compound, symmetry, case, theory, remark, result, experiment
ordered ZnAl1.5Ga0.5Se2S2, #16, -, DFT-PBEsol, -, calculated band gap 1.8 eV, -
Zr2CSi, #31, -, DFT-r2SCAN, doubtful: it includes the strain energy of another functional's geometry, formation energy -0.5 eV/atom, -
intermetallic ZrAg4, -, "(001)-oriented slab, t_film ≈ 14 Å, surface ∥ parent {110}_cubic, outermost Ag → Au", DFT-HSE06, -, calculated band gap 0.0 eV, -
Ca3Ga2O6, I4/mmm, "(101) surface, 11.1 Å film", r2SCAN+D3(BJ)-ATM, -, calculated band gap 2.4 eV, -
titanium gallium fluoride (TiGaF5), #15, "Sc_Ti, on 1 of 4 sublattice sites", WC, doubtful: it includes the strain energy of another functional's geometry, substitution energy -1.2 eV, -
CsRbAg6Te4, C2/m, -, DFT-PBEsol, -, formation energy -0.3 eV/atom, -
Ni6SiSb, #123, "Sn_Si, on 1 of 4 sublattice sites", DFT-r2SCAN, -, substitution energy 1.3 eV, -
lanthanum palladium antimonide (La2PdSb2), #186, "neutral Pd_i, 40-atom simulation cell, with respect to the elemental phases", DFT-HSE06, doubtful: it includes the strain energy of another functional's geometry, formation energy -0.6 eV, -
InGa2P2As, #156, "neutral Va_P (site 1 of 4), periodic cell with 36 atoms", DFT-HSE06, -, calculated widest gap near the Fermi level 0.488 eV; calculated gap between filled and empty levels 0.000 eV, -
4Hb-tantalum(IV) selenide, -, -, r2SCAN+D3(BJ), -, lattice constant a 3.466 Å; lattice constant c 25.18 Å, "a = 3.46, c = 25.18 Å (diffraction)"
indium gallium aluminum nitride (In4GaAlN6), #143, "neutral O_i, 36-atom simulation cell, with respect to the elemental phases", MACE-MPA-0 (machine-learned potential), -, formation energy 0.1 eV, -
calcium palladium germanide (Ca2Pd2Ge), #15, -, rev-vdW-DF2, doubtful: it includes the strain energy of another functional's geometry, formation energy -0.8 eV/atom, -